Computed values

Compound & Symmetry & Case & Theory & Heat of formation [eV per atom] & observed \\
\hline
Ti5TaB3 & C2/m & - & r2SCAN meta-GGA & -0.30 & - \\
Ca$_2$BiVO$_6$ & Cmc2$_1$ & - & r2SCAN meta-GGA & -2.71 & - \\
L12 FePt$_3$ & Pm$\bar{3}$m & - & r2SCAN meta-GGA & -0.30 & formation enthalpy -82.78 kJ/mol (high-temperature direct synthesis calorimetry) \\
SrZr(AsO$_4$)$_2$ & C2/m & - & r2SCANh & -2.39 & - \\
NaAlSi3O8 & P-1 & - & r2SCAN meta-GGA & -3.01 & formation enthalpy -3935.1 kJ/mol (low albite, 298 K, from the elements, adjusted for consistency with phase equilibria) \\
scheelite-type lutetium orthovanadate & - & - & r2SCAN meta-GGA & -3.23 & - \\
Ca$_7$Ni$_{12}$ReO$_{32}$ & Cm & - & r2SCAN+U & -1.58 & - \\
Na3GaS3 & P21/c & - & HSE06 hybrid DFT & -1.15 & - \\
SrGa2Se4 & Cccm & - & r2SCAN meta-GGA & -1.23 & - \\
CeMnSi2 & Cmcm & - & r2SCAN meta-GGA & -0.65 & - \\
tricopper silicide & P6$_3$/mmc & - & r2SCAN meta-GGA & -0.05 & Cu3Si (phase not stated): formation enthalpy -13.6 kJ/mol, or -0.0352 eV/atom \\
Ti$_7$Co$_3$ & P6$_3$mc & - & r2SCAN meta-GGA & -0.13 & - \\
thiospinel CuIr$_2$S$_4$ & - & - & r2SCAN+rVV10 & -0.49 & - \\
CsHg$_2$Br$_5$ & P2$_1$/m & - & r2SCAN+rVV10 & -0.95 & - \\
InZr$_3$N$_2$ & P6$_3$/mmc & - & DFT (PBEsol) & -1.44 & - \\
Ag8Hg16In7RhSe32 & P1 & no spin & r2SCAN+rVV10 & -0.31 & - \\
NiRh$_3$ & Pm$\bar{3}$m & non-spin-polarized & r2SCAN meta-GGA & 0.09 & - \\
dihafnium nitride & P$\bar{3}$m1 & - & r2SCAN meta-GGA & -1.39 & - \\
ScAl$_3$N$_4$ & Cm & - & r2SCAN meta-GGA & -1.59 & - \\
diiron silicide & P$\bar{3}$m1 & - & r2SCAN meta-GGA & -0.21 & Fe2Si (phase not stated): formation enthalpy -77.9 kJ/mol, or -0.269 eV/atom \\
Ta$_2$Pd & Fmmm & - & r2SCAN+rVV10 & -0.24 & - \\
NdSc$_3$Hf$_4$O$_{14}$ & R$\bar{3}$m & - & r2SCAN meta-GGA & -3.64 & - \\
KBaBiO$_4$ & I4mm & - & r2SCAN+rVV10 & -1.90 & - \\
orthorhombic Cu$_3$AsS$_4$ & - & - & DFT (PBEsol) & -0.24 & formation enthalpy -0.2231 eV/atom (powder, 298 K, EMF) \\